{"compound": "Mo2CrCN2", "space_group": "P-6m2, no. 187", "system": "(11-20) slab, 7.0 Å slab", "method": "DFT-PBEsol", "workfunction [eV]": 4.5}
{"compound": "GaMnGe", "space_group": "P4/nmm, no. 129", "system": "Cu atom occupying a Ge lattice site, 1/8 substitution", "method": "DFT-PBEsol", "remark": "doubtful", "total magnetic moment per cell [μ_B]": 14.88}
{"compound": "AgPd2Sb", "space_group": "Fm-3m, no. 225", "system": "(110) slab, 6.8 Å slab", "method": "r2SCAN+SOC", "remark": "doubtful", "mean density of states in a window of roughly ±0.2 eV centred on EF [states/eV per atom]": 0.439}
{"compound": "cubic cadmium telluride", "system": "W atom occupying a Cd lattice site, 1/16 substitution", "method": "DFT-HSE06", "remark": "doubtful", "computed maximum bandgap in the neighbourhood of the Fermi energy [eV]": 1.395, "computed energy separation between the highest filled and lowest empty states [eV]": 0.321, "measured": "undoped CdTe (F-43m): band gap 1.51 eV (single crystal, 300 K, optical absorption)"}